formula; symmetry; system; observed; theory; remark; result
ordered Ge0.75Si0.25; P3m1, no. 156; neutral Si-on-Ge antisite defect (site 3 of 9), 36-atom cell; -; HSE06; -; "calculated widest gap near the Fermi level 0.716 eV; calculated gap between filled and empty levels 0.716 eV"
ordered LiZnAs0.75P0.25; P-43m, no. 215; -; -; LDA; -; "calculated widest gap near the Fermi level 0.552 eV; calculated gap between filled and empty levels 0.552 eV"
ordered In0.5Al0.5P; P3m1, no. 156; -; In0.5Al0.5P (alloy, F-43m): smallest direct gap = 2.61 eV (film, 6e+17 carriers per cm³, p-type cladding layer in laser structure, photoreflectance); PBE; -; "calculated widest gap near the Fermi level 1.445 eV; calculated gap between filled and empty levels 1.445 eV"
GeMgN2; P3m1, no. 156; under -0.5% of biaxial strain in the (0001) plane (on the ordered crystal's own axes); GeMgN2 (Pna21): band gap = 4.28 eV (film, optical transmittance); HSE06; doubtful; calculated widest gap near the Fermi level 1.310 eV
AlInS3; P63/mmc, no. 194; neutral missing Al atom, 30-atom cell; -; PBE; -; "calculated widest gap near the Fermi level 1.293 eV; calculated gap between filled and empty levels 0.000 eV"
BaO9Sr2Ti3; P-3m1, no. 164; -; -; PBE0; -; "calculated widest gap near the Fermi level 3.898 eV; calculated gap between filled and empty levels 3.898 eV"
AlO3Sc; R3c, no. 161; neutral missing O atom, 70-atom cell; -; PBEsol; -; "calculated widest gap near the Fermi level 2.658 eV; calculated gap between filled and empty levels 1.940 eV"
natisite-type Li2O5SiTi; -; -; -; BLYP; -; "calculated widest gap near the Fermi level 3.393 eV; calculated gap between filled and empty levels 3.393 eV"
kyanite (Al2SiO5); P-1; neutral Al vacancy (site 3 of 4), 32-atom cell; undoped Al2SiO5 (kyanite, P-1): band gap = 9.4 eV (300 K, normal-incidence specular reflectance); r²SCAN+D4; -; "calculated widest gap near the Fermi level 5.436 eV; calculated gap between filled and empty levels 0.000 eV"
PbSb4Te7; P-3m1; neutral Sb vacancy (site 2 of 2), 36-atom cell; -; PBEsol; -; "calculated widest gap near the Fermi level 0.239 eV; calculated gap between filled and empty levels 0.000 eV"
Cs2TiGe3O9; P63/m; neutral O vacancy (next to 2 Ge), 30-atom cell; -; HSE06; -; "calculated widest gap near the Fermi level 3.576 eV; calculated gap between filled and empty levels 3.576 eV"
Ba2Hf3O9Sr; Cmmm, no. 65; -; -; TPSS; -; "calculated widest gap near the Fermi level 3.752 eV; calculated gap between filled and empty levels 3.752 eV"
Hf3ZrO8; I-42m; -; -; PBE0; -; "calculated widest gap near the Fermi level 6.918 eV; calculated gap between filled and empty levels 6.918 eV"
Cl6LuY; P-6, no. 174; neutral O interstitial, 24-atom cell; -; r²SCAN; -; "calculated widest gap near the Fermi level 3.879 eV; calculated gap between filled and empty levels 3.879 eV"
AlLaO4Sr; I4mm, no. 107; Br-for-O substitution (site 2 of 3), 1 in 20; -; PBEsol; -; "calculated widest gap near the Fermi level 2.942 eV; calculated gap between filled and empty levels 0.000 eV"
HfSnS3Se; P3m1; neutral S-on-Sn antisite, 24-atom cell; -; PBE; -; "calculated widest gap near the Fermi level 0.506 eV; calculated gap between filled and empty levels 0.506 eV"
ordered AgBr0.75Cl0.25; Pm-3m, no. 221; neutral missing Br atom, 32-atom cell; -; GFN1-xTB (tight binding); -; "calculated widest gap near the Fermi level 1.620 eV; calculated gap between filled and empty levels 0.000 eV"
ordered In0.5Ga0.5P0.5As0.5; R3m, no. 160; neutral Ga-on-In antisite defect, 28-atom cell; -; PBE0@PBE; -; "calculated widest gap near the Fermi level 1.366 eV; calculated gap between filled and empty levels 1.366 eV"
Al2LaO6Y; R32, no. 155; -; -; PBE; -; "calculated widest gap near the Fermi level 4.538 eV; calculated gap between filled and empty levels 4.538 eV"
MoS4Se2W2; Cm, no. 8; neutral Se-on-S antisite defect (site 1 of 4), 27-atom cell; -; GLLB-SC; -; "calculated widest gap near the Fermi level 1.252 eV; calculated gap between filled and empty levels 1.252 eV"
AsMg2RbSe; I-4m2, no. 119; neutral missing As atom, under -1% of biaxial strain in the (001) plane (on the ordered crystal's own axes), 25-atom cell; -; HSE06; -; "calculated widest gap near the Fermi level 0.415 eV; calculated gap between filled and empty levels 0.090 eV; net spin moment of the cell 1 μB; largest spin moment on one atom 0.051 μB"
tetragonal O3W; P4/ncc, no. 130; -; O3W (P21/c): band gap = 2.6 eV; r²SCAN; -; "calculated widest gap near the Fermi level 1.221 eV; calculated gap between filled and empty levels 1.221 eV"
GeHf5N8; I-4, no. 82; neutral missing Hf atom (site 1 of 2), 28-atom cell; -; PBE; -; "calculated widest gap near the Fermi level 1.534 eV; calculated gap between filled and empty levels 0.029 eV"
MoS2; -; Re substituting for Mo in a sheet, 1 in 12; -; PBE; -; "calculated widest gap near the Fermi level 1.397 eV; calculated gap between filled and empty levels 0.000 eV"